Cl5CoFTe (P1) by r2SCAN+U -> calculated band-gap energy 2.79 eV
Sr5In3 (I4/mcm) by r2SCAN+rVV10 -> calculated band-gap energy 0.00 eV
Cl5O2U2 (Cmcm) by r²SCAN -> calculated band-gap energy 0.41 eV
NaBeAs (P63/mmc) by DD-r2SCANH with spin-orbit coupling -> calculated band-gap energy 2.23 eV
USiO4 (I41/amd) by HSE06 -> calculated band-gap energy 3.12 eV
STeW (P6_3mc) by HSE06 -> calculated band-gap energy 1.08 eV
CsNiCl3-type cesium cadmium tribromide by HSE06 -> calculated band-gap energy 4.13 eV [experimental value: optical gap 4.1 eV (experimental value quoted from earlier work)]
BaCu4La3O12 (Im-3) by r²SCAN -> calculated band-gap energy 0.00 eV
Ge4LiP3 (Amm2) by PBE -> calculated band-gap energy 0.00 eV
AgLaO2 (R-3m) by r²SCAN -> calculated band-gap energy 3.31 eV
K2Pt (P6_3/mmc) by HSE06 -> calculated band-gap energy 1.79 eV
K2NaP (P6_3/mmc) by GW (G0W0@r2SCAN) -> calculated band-gap energy 1.32 eV
CuLuP2Se6 (P-31c) by HSE06 -> calculated band-gap energy 1.85 eV
Ba2CaMgSn2 (P-4m2) by HSE06 -> calculated band-gap energy 0.16 eV
BBe3Cr2 (P6_3/mmc) by r²SCAN -> calculated band-gap energy 0.00 eV
Rb2S4SiZn (C2) by HSE06 -> calculated band-gap energy 4.27 eV
Hg3Rb2Se4 (Ibam) by r2SCAN+rVV10 -> calculated band-gap energy 1.60 eV
Cs2ZrCl6 (Fm-3m) by PBE -> calculated band-gap energy 3.69 eV [experimental value: Cs2ZrCl6 (Fm-3m): optical gap 4.77 eV (nanostructure, UV-visible absorption onset)]
Y2MgSiO6 (P21/c) by HSE06 -> calculated band-gap energy 7.39 eV
cesium titanium(IV) chloride (Fm-3m) by HSEsol -> calculated band-gap energy 3.64 eV [experimental value: Cs2TiCl6 (Fm-3m): optical gap 2.54 eV (film, optical absorption onset)]
BrK3O (Pm-3m) by HSE06 -> calculated band-gap energy 2.15 eV
dialuminum triselenide (P1) by HSEsol -> calculated band-gap energy 3.01 eV [experimental value: Al2Se3 (defect wurtzite, P63mc): band gap 3.1 eV (300 K)]
GdNiSb (P6_3/mmc) by r²SCAN -> calculated band-gap energy 0.00 eV
O7P2Te (P1) by G0W0 with spin-orbit coupling -> calculated band-gap energy 6.18 eV